Task: estimate the DFT (PBEsol) result for Au2AgCuIn2 [C2, monoclinic].
Answer: unit cell dimension a 8.912 Å, lattice parameter b 5.435 Å, cell parameter along the c axis 5.233 Å, crystal density 12.24 g cm⁻³, average nearest-neighbor distance ⟨d_NN⟩ 2.706 Å and lattice angle β of the conventional cell 121.6 degrees

Q: What does PBEsol+D3(BJ) give for ordered Mg0.5Hg0.5SnP2 [I-4, tetragonal]?
A: The average volume per atom is 24.3 Å^3/atom.

Task: estimate the DFT (PBEsol) result for Ti2TaMoC4 [P2/m, monoclinic].
Answer: ⟨d_NN⟩ (Mo site, 6-fold coordination) 2.177 Å

Task: estimate the r2SCAN+rVV10 result for TiNi5Al4 [P4/mmm, tetragonal].
Answer: average volume per atom 12.0 Å^3/atom

Task: estimate the DD-RSH-CAM result for MgCd2HgS4 [Pm] (+1.2% uniaxial strain along [001]).
Answer: computed bandgap energy 2.66 eV

Task: estimate the r2SCAN+D3(BJ) result for BNbO4 [F-43m, cubic] (+2% biaxial (001) strain at constant perpendicular cell length) (remark: without LO-TO splitting).
Answer: highest optical phonon frequency at Γ 1075 cm⁻¹

Task: estimate the PET-OMAD-S (machine-learned potential) result for Mg3Y6Al2In [Immm] (remark: without LO-TO splitting).
Answer: highest optical phonon frequency at Γ 247 cm⁻¹

Task: estimate the HSE06+D3(BJ) result for MgAu2F8 [C2/m, monoclinic] (-4.5% biaxial (001) strain at constant perpendicular cell length).
Answer: lowest ω_opt(Γ) (< 0 if imaginary) -33.27 cm⁻¹

Q: What does HSE06+D3(BJ) give for TeSe2 [Cmmm, orthorhombic] (remark: doubtful: it includes the strain energy of another functional's geometry)?
A: The formation energy is 0.14 eV/atom.

Q: What does r2SCAN+D3(BJ) give for HfTaSe2Te2 [P2/m]?
A: The average DOS within approximately ±0.2 eV of the Fermi level is 0.439 states/eV per atom.

Task: estimate the DFT (r2SCAN) result for TiMo4 [R-3m, rhombohedral] (using the CrMo4 cell parameters).
Answer: lowest ω_opt(Γ) (< 0 if imaginary) 219.6 cm⁻¹

Task: estimate the DFT-LDA result for MgZn2S2Se [I-4m2].
Answer: computed bandgap energy 2.14 eV

Task: estimate the TPSS result for ordered In0.5Al0.5Te [C2/m, monoclinic] (remark: doubtful: it includes the strain energy of another functional's geometry).
Answer: formation energy -0.30 eV/atom

Task: estimate the MACE-MPA-0 (machine-learned potential) result for Li3VO4 [C2/m].
Answer: average volume per atom 8.9 Å^3/atom
As measured, Li3VO4 (Pmn21) has a volume of 10.65 Å³/atom (diffraction).

Q: What does LAK give for RuNiCuAl2 [I4mm] (+2.4% uniaxial strain along [110])?
A: The average DOS within approximately ±0.2 eV of the Fermi level is 0.431 states/eV per atom.

Task: estimate the DFT (r2SCAN) result for LaHf3 [P-6m2].
Answer: average DOS within approximately ±0.2 eV of the Fermi level 0.957 states/eV per atom, average electron speed at the Fermi level 2.788 10⁵ m/s, directionally averaged bare plasma frequency 3.406 eV, in-plane Drude plasma frequency 3.758 eV, ω_p ∥ c 2.562 eV and ρ × λ (directional average) 16.56 10⁻¹⁶ Ω m²

Q: What does DFT (r2SCAN) give for Cs2NaInBr4 [P2/m]?
A: The crystal density is 3.797 g cm⁻³, the average nearest-neighbor distance ⟨d_NN⟩ is 3.273 Å, the unit cell dimension a is 8.357 Å, the lattice parameter b is 4.785 Å, the cell parameter along the c axis is 8.362 Å and the lattice angle β of the conventional cell is 108.9 degrees.

Task: estimate the hybrid DFT (HSE06) result for ordered In0.2Ga0.8P [I-4m2, tetragonal].
Answer: computed bandgap energy 2.17 eV

Task: estimate the DFT-LDA result for TaSi2C3 [P63mc].
Answer: average DOS within approximately ±0.4 eV of the Fermi level 0.288 states/eV per atom

Q: What does OFR2 give for YNi2Ga [P63/mmc, hexagonal]?
A: The average DOS within approximately ±0.2 eV of the Fermi level is 0.587 states/eV per atom.

Q: What does SevenNet-0 (machine-learned potential) give for BiZnAsO [R-3m, rhombohedral]?
A: The average volume per atom is 19.5 Å^3/atom.

Q: What does PET-OMAD-S (machine-learned potential) give for SnGeC4 [P3m1]?
A: The stiffness matrix element C44 is 14.00 GPa and the Poisson's ratio (Voigt–Reuss–Hill average) is 0.357.

Q: What does rSCAN give for LiMgN [Pnma]?
A: The computed direct gap E_g,dir is 2.934 eV.
Measurements on LiMgN (alloy, Fm-3m) find a band gap of 3.3 eV.

Task: estimate the PET-OMAD-S (machine-learned potential) result for WC-type ZrS (under biaxial strain of +2% in the (10-10) plane).
Answer: E_strained − E_unstrained 11.91 meV atom⁻¹ and average in-plane stress (tensile positive) 5.455 GPa

Task: estimate the DFT (r2SCAN) result for VSiC2 [R3m, rhombohedral].
Answer: formation energy -0.04 eV/atom

Q: What does hybrid DFT (HSE06) give for SrSnTe2 [Cm]?
A: The crystal density is 5.342 g cm⁻³, the average nearest-neighbor distance ⟨d_NN⟩ is 3.073 Å, the unit cell dimension a is 6.611 Å, the lattice parameter b is 6.547 Å, the cell parameter along the c axis is 6.629 Å and the lattice angle β of the conventional cell is 90.60 degrees.

Task: estimate the PET-OMAD-S (machine-learned potential) result for ordered PdNi2Zn0.5Cd2.5 [I4/mmm, tetragonal] (under an applied pressure of 1.5 GPa) (remark: without LO-TO splitting).
Answer: highest optical phonon frequency at Γ 237 cm⁻¹

Task: estimate the DFT (r2SCAN) result for Nb4RuAlN2 [P-6m2].
Answer: crystal density 7.844 g cm⁻³, average nearest-neighbor distance ⟨d_NN⟩ 2.323 Å, unit cell dimension a 3.067 Å, cell parameter along the c axis 13.72 Å and ⟨d_NN⟩ (Nb site, 3-fold coordination) 2.161 Å

Q: What does MACE-MPA-0 (machine-learned potential) give for Ni3In2Sb [P6/mmm, hexagonal]?
A: The lowest ω_opt(Γ) (< 0 if imaginary) is 54.71 cm⁻¹.

Task: estimate the DFT (PBEsol) result for MgScNO [Pmma, orthorhombic].
Answer: computed direct gap E_g,dir 2.084 eV

Q: What does DFT (r2SCAN) give for Ba2SrSO6 [Fm-3m, cubic] (remark: doubtful)?
A: The hole effective mass m_h* harmonically averaged over directions is 2.200 m₀.

Task: estimate the PET-OMAD-S (machine-learned potential) result for ordered ScTa0.5Nb0.5Se4 [C2, monoclinic] (remark: without LO-TO splitting).
Answer: highest optical phonon frequency at Γ 268 cm⁻¹